At the MACE-MPA-0+D3(BJ) (machine-learned potential) level, yttrium scandium aluminum nitride (YScAl2N4) [C2/m] (-1.2% (010) biaxial strain) shows an energy relative to the unstrained structure of 4.418 meV atom⁻¹ and an average in-plane stress (σxx + σyy)/2 (tensile > 0) of -5.761 GPa.
At the PET-OMat-S (machine-learned potential) level, Zn3Sn2SiP6 [C2] (in the Zn3SiGe2P6 lattice) (remark: without LO-TO splitting) shows a highest optical phonon frequency at Γ of 508 cm⁻¹.
At the PBEsol level, HfTiRuN3 [I4mm] shows a calculated band gap of 0.00 eV.
At the r²SCAN+rVV10 level, HfGeO4 (hafnium germanate) [Pmmm] shows a calculated band gap of 1.82 eV.
According to PET-OMat-S (machine-learned potential), omega-elemental iron [P6/mmm] has a cell volume per atom of 10.7 A^3/atom. Measurements on Fe (Im-3m) find a volume of 11.76 Å³/atom (298 K, diffraction).
At the r²SCAN level, tungsten nitride (W3N) [P6322] (remark: without LO-TO splitting) shows a highest optical phonon frequency at Γ of 622 cm⁻¹.
At the BLYP level, SrCoO6I [P312] shows a Debye temperature (elastic) of 416.1 K.
At the sX-LDA level, Ga3Al2P4As [R3m] shows a calculated band gap of 1.77 eV.
According to r²SCAN, YBaCuFeO5 [P4mm] (+2% uniaxial strain along [001], other dimensions held) (remark: not the ground state; without LO-TO splitting) has a highest optical phonon frequency at Γ of 626 cm⁻¹. In the lab, unstrained YBaCuFeO5 (alloy, P4/mmm) shows a highest zone-centre phonon of 675 cm⁻¹ (300 K, Raman).
At the PET-OMat-S+D3(BJ) (machine-learned potential) level, Li2MgGeS4 [I-4] shows an E_form of -1.15 eV/atom.
At the HSE06 level, Sr2Ir2ZnCd3 intermetallic [Pm] shows a density of states N(E) averaged over approximately EF ± 0.4 eV of 0.408 states/eV per atom and an enthalpy of mixing ΔH_mix from the R3m end members SrIrZn2 and SrIrCd2 of 2.139 meV atom⁻¹.
At the BEEF-vdW level, La2Ru4Si3GeN2 [Amm2] shows a cell volume per atom of 16.7 A^3/atom.
At the PBEsol level, Ba3HfSnPbO9 [P3m1] shows a Hill-averaged shear modulus GH of 86.70 GPa, a Young's modulus E in the Hill approximation of 217.2 GPa, a second-order elastic constant C11 of 259.6 GPa, a second-order elastic constant C12 of 87.10 GPa and a second-order elastic constant C13 of 92.65 GPa.
According to r²SCAN, ScTiRh intermetallic [P4/nmm] (in the ScTiCu lattice) has a density of states N(E) averaged over approximately EF ± 0.2 eV of 0.917 states/eV per atom, an orientationally averaged unscreened plasma frequency of 2.509 eV, an unscreened plasma energy in the basal plane of 2.289 eV, a ⟨ρλ⟩ (orientational average) of 16.48 10⁻¹⁶ Ω m² and a ρλ perpendicular to the c-axis of 17.86 10⁻¹⁶ Ω m².
According to PBEsol, Hf2ZrIr6Pt3 [C2/m] (+0.75% biaxial strain in the (001) plane) has a density of states N(E) averaged over approximately EF ± 0.4 eV of 0.526 states/eV per atom, an energy relative to the unstrained structure of 3.350 meV atom⁻¹ and an average in-plane stress (σxx + σyy)/2 (tensile > 0) of 4.579 GPa.
At the PET-OMat-S (machine-learned potential) level, ordered NiS0.5Te0.5 [P-4m2] shows a cell volume per atom of 18.9 A^3/atom.